At the r²SCAN+U+rVV10 level, Cs3MnCl5 (I4/mcm) shows a mean atomic volume of 34 Å³ per atom.
At the r²SCAN level, monoclinic GeSi2O6 (C2, no. 5) shows a mean atomic volume of 13 Å³ per atom.
At the r²SCAN level, orthorhombic Zn3Au4Ca2 (Cmcm, no. 63) shows a mean atomic volume of 19 Å³ per atom.
At the r²SCAN level, trigonal Hf6CO2 (P-31m, no. 162) shows a mean atomic volume of 16 Å³ per atom.
According to r²SCAN, orthorhombic Pd5LaP2 (Immm, no. 71) has a mean atomic volume of 17 Å³ per atom.
According to HSEsol, YIn31Se32S16 (Cm) has a mean atomic volume of 33 Å³ per atom.
According to optB88-vdW, triclinic iodine trioxide (P-1, no. 2) has a mean atomic volume of 14 Å³ per atom.
At the r²SCAN+D4 level, monoclinic Zr5Se8 (Cm, no. 8) shows a mean atomic volume of 24 Å³ per atom.
According to r²SCAN, monoclinic VTi5C3 (C2/m, no. 12) has a mean atomic volume of 13 Å³ per atom.
At the r²SCAN level, Au2HfAl (Fm-3m) shows a mean atomic volume of 18 Å³ per atom.
According to HSE06, tetragonal NbInO3 (I41md, no. 109) (spin-paired calculation) has a mean atomic volume of 15 Å³ per atom.
At the r²SCAN level, orthorhombic K2AsH (Cmcm, no. 63) shows a mean atomic volume of 31 Å³ per atom.
According to r²SCAN, hexagonal AgHf2N (P63/mmc, no. 194) has a mean atomic volume of 16 Å³ per atom.
According to r²SCAN+rVV10, tetragonal BiLaSb (P4/nmm, no. 129) has a mean atomic volume of 32 Å³ per atom.
At the r²SCAN level, orthorhombic IrSc3O (Cmcm, no. 63) shows a mean atomic volume of 16 Å³ per atom.
At the r²SCAN level, orthorhombic Ag3LiO2 (Ibam, no. 72) shows a mean atomic volume of 14 Å³ per atom. As measured, Ag3LiO2 (Ibam) has a volume of 14.10 Å³/atom (diffraction).